Computed values

Formula & Symmetry & System & Functional & Remark & Result & observed \\
\hline
VWO5 & P4/n & - & r²SCAN+U+rVV10 & - & mass density 5.80 g/cc; energy relative to competing phases 57 meV per atom & - \\
Sr3Lu4O9 & R3 & - & HSE06 & - & calculated smallest valence-to-conduction band separation at the same k-point 4.96 eV & - \\
B8O & Cm & - & Boltzmann equation in r²SCAN & - & off-diagonal fraction κOD/κL at room temperature (BTE, r2SCAN) 0.00 %; ratio of κL in the most conductive direction to that in the least conductive at room temperature (Boltzmann transport, r²SCAN) 1.39; κ_lat along the lowest-conductivity axis (T = 300 K, BTE, r²SCAN) 95.68 W/(m·K); average relative linewidth ⟨Γ/ω⟩ at room temperature from the r2SCAN phonon Boltzmann equation 0.20 %; directionally averaged lattice contribution to the thermal conductivity at room temperature (DFT, r2SCAN) 113.06 W/(m·K) & - \\
(10-13)-oriented MoOs3 surface & P63/mmc & - & r²SCAN & - & work function Φ 4.66 eV & - \\
spinel AgIn5S8 & - & - & HSE06 & - & V/N 23.0 A^3/atom & - \\
beta-As2Te3 & R-3m & - & r²SCAN+rVV10 & - & compression modulus 34 GPa & bulk modulus 37 GPa (295 K, synchrotron powder XRD in a diamond anvil cell) \\
Zn4TeSe3 & I-42m & - & HSE06 & - & V/N 24.5 A^3/atom & - \\
antiperovskite Ca3SnO & Pm-3m & - & HSE06 with spin-orbit coupling & - & HSE06+SOC band gap 0.25 eV; E_inv (HSE06, negative for inverted bands) 0.25 eV & - \\
garnet-type La3Sc2Ga3O12 & - & - & HSE06 & - & V/N 13.3 A^3/atom & - \\
Sr9Cu2Zn4O14 & C2/m & - & r²SCAN & - & calculated bandgap 2.34 eV & - \\
YHf2N3 & P-3m1 & - & phonons alone in r²SCAN, at 300 K & - & mean free path of conduction electrons at room temperature with the r2SCAN meta-GGA 7.1 nm & - \\
Sr2Ag2NiO2Se2 & I4/mmm & - & r²SCAN & - & enthalpy of formation -1.50 eV per atom & - \\
orthorhombic Nd2NiO4 & Cmce & - & r²SCAN+U & - & enthalpy of formation -2.97 eV per atom & - \\
hemimorphite (Zn4Si2O7(OH)2·H2O) & - & (310) slab & r²SCAN & perhaps lowered by a distortion & surface energy σ 0.73 J m⁻² & - \\
quaternary Heusler TiFeCoAl & - & - & Boltzmann equation in r²SCAN & - & off-diagonal fraction κOD/κL at room temperature (BTE, r2SCAN) 0.18 %; ratio of κL in the most conductive direction to that in the least conductive at room temperature (Boltzmann transport, r²SCAN) 1.00; κ_lat along the lowest-conductivity axis (T = 300 K, BTE, r²SCAN) 71.99 W/(m·K); average frequency-normalised phonon broadening at room temperature at the r2SCAN level 0.2 %; directionally averaged lattice contribution to the thermal conductivity at room temperature (DFT, r2SCAN) 71.99 W/(m·K) & - \\
Zn3SeS2 & Cc & - & r²SCAN+rVV10 & - & mass density 4.62 g/cc; energy relative to competing phases 6 meV per atom; cohesive energy 3.24 eV per atom & - \\